BaCd4La [#216]; DFT-PBEsol (remark: without LO-TO splitting); highest phonon wavenumber at q = 0 (without LO–TO splitting) 145 cm⁻¹
K2PtSe2 [#71], +0.75% shear strain between [100] and [010]; DFT-PBEsol (remark: without LO-TO splitting); highest phonon wavenumber at q = 0 (without LO–TO splitting) 220 cm⁻¹
CaMg2Ag2 [#139]; N12 (remark: without LO-TO splitting); highest phonon wavenumber at q = 0 (without LO–TO splitting) 278 cm⁻¹
ZnIn2S2Se2 [#1], at 4 GPa; DFT-PBEsol (remark: without LO-TO splitting); highest phonon wavenumber at q = 0 (without LO–TO splitting) 329 cm⁻¹
Mg3Pd4Zn2 [#164]; PET-MAD-S 1.6 (machine-learned potential) (remark: without LO-TO splitting); highest phonon wavenumber at q = 0 (without LO–TO splitting) 320 cm⁻¹
Mn2RhB2 [#65]; MACE-MPA-0 (machine-learned potential) (remark: doubtful: it relaxed to a cell whose proportions differ from the given one's by over 8%; without LO-TO splitting); highest phonon wavenumber at q = 0 (without LO–TO splitting) 868 cm⁻¹
SrO [#194], started as P63/mmc; r2SCAN+D3(BJ) (remark: without LO-TO splitting); highest phonon wavenumber at q = 0 (without LO–TO splitting) 325 cm⁻¹ [expt.: SrO (Fm-3m): highest zone-centre phonon 227 cm⁻¹ (infrared dielectric response)]
Lu3AsS2 [#164]; PET-OMat-S (machine-learned potential) (remark: without LO-TO splitting); highest phonon wavenumber at q = 0 (without LO–TO splitting) 284 cm⁻¹
CaIr2Al3 [P4/mmm]; HISS (remark: without LO-TO splitting); highest phonon wavenumber at q = 0 (without LO–TO splitting) 435 cm⁻¹
YAu2Si2 [#139], on the lattice of YFe2Si2; vdW-DF3-opt2 (remark: without LO-TO splitting); highest phonon wavenumber at q = 0 (without LO–TO splitting) 718 cm⁻¹
Pb4GeSe3Te2 [R3m], on the lattice of Pb4SnSe3Te2; DFT-PBEsol (remark: without LO-TO splitting); highest phonon wavenumber at q = 0 (without LO–TO splitting) 144 cm⁻¹
CaY2TiO6 [#146]; DFT-PBEsol (remark: without LO-TO splitting); highest phonon wavenumber at q = 0 (without LO–TO splitting) 638 cm⁻¹
BiSeCl [#186]; rVV10 (remark: without LO-TO splitting); highest phonon wavenumber at q = 0 (without LO–TO splitting) 204 cm⁻¹
NaSbSe2 [#166], +1.5% biaxial strain in the (11-20) plane, other dimensions held; DFT-r2SCAN (remark: without LO-TO splitting); highest phonon wavenumber at q = 0 (without LO–TO splitting) 188 cm⁻¹
α-GaN, +4.5% shear strain between [0001] and [1-100]; DFT-r2SCAN (remark: without LO-TO splitting); highest phonon wavenumber at q = 0 (without LO–TO splitting) 696 cm⁻¹ [expt.: unstrained GaN (P63mc): highest zone-centre phonon 692 cm⁻¹ (300 K, inelastic x-ray scattering)]
MoAs2 [#12], at 10 GPa; DFT-PBEsol (remark: without LO-TO splitting); highest phonon wavenumber at q = 0 (without LO–TO splitting) 342 cm⁻¹
C15 NbCr2, +1.2% uniaxial strain along [110]; DFT-r2SCAN (remark: without LO-TO splitting); highest phonon wavenumber at q = 0 (without LO–TO splitting) 406 cm⁻¹
Ba2PtSe [#166]; DFT-r2SCAN (remark: without LO-TO splitting); highest phonon wavenumber at q = 0 (without LO–TO splitting) 124 cm⁻¹
Fr2LuInI6 [#225]; PET-MAD-S 1.6 (machine-learned potential) (remark: without LO-TO splitting); highest phonon wavenumber at q = 0 (without LO–TO splitting) 124 cm⁻¹
In2N [P63mc], on the lattice of Sc2N; DFT-r2SCAN (remark: without LO-TO splitting); highest phonon wavenumber at q = 0 (without LO–TO splitting) 334 cm⁻¹
Ba2SeH2 [#139], +1% biaxial strain in the (100) plane; DFT-HSE06 (remark: without LO-TO splitting); highest phonon wavenumber at q = 0 (without LO–TO splitting) 842 cm⁻¹
CdBe2S2Se [#21]; PET-OMat-S+D3(BJ) (machine-learned potential) (remark: without LO-TO splitting); highest phonon wavenumber at q = 0 (without LO–TO splitting) 583 cm⁻¹
Mg2SiGeSe6 [#146]; DFT-PBEsol (remark: without LO-TO splitting); highest phonon wavenumber at q = 0 (without LO–TO splitting) 339 cm⁻¹
Hg2Zn3S2Te3 [#44], +2% uniaxial strain along [100]; DFT-PBEsol (remark: without LO-TO splitting); highest phonon wavenumber at q = 0 (without LO–TO splitting) 261 cm⁻¹